PBE predicts that ZrZn₃ (Pm-3m) (remark: without LO-TO splitting) has a maximum zone-center phonon frequency (no LO-TO splitting) of 203 cm^-1.
PBE gives Cu3Ti-type Cu₃Sn (-2.4% isotropic strain within the (001) plane) an electronic DOS in a window of about ±0.2 eV centered on the Fermi energy of 0.262 states/eV per atom.
optB88-vdW predicts that MoWS₄ (P-6m2) (-1% isotropic strain within the (0001) plane) (remark: without LO-TO splitting) has a maximum zone-center phonon frequency (no LO-TO splitting) of 456 cm^-1.
PBEsol+D3 gives CaCdBr₄ (C2/m) an E_form of -1.91 eV/atom.
r²SCAN gives HfZr₃O₈ (I-42m) (+0.75% isotropic strain within the (110) plane) a me* of 0.87 m_0.
MACE-MPA-0 (machine-learned potential) predicts that ZnCdSc₄O₈ (F-43m) (remark: without LO-TO splitting) has a maximum zone-center phonon frequency (no LO-TO splitting) of 622 cm^-1.
PBE gives In₂AlAs₂Sb (P3m1) (remark: without LO-TO splitting) a maximum zone-center phonon frequency (no LO-TO splitting) of 332 cm^-1.
Experiment gives In (I4/mmm) a volume of 26.14 Å³/atom (diffraction). PBE predicts that indium metal (In) (Im-3m) has a volume per atom of 27.7 Å3/atom.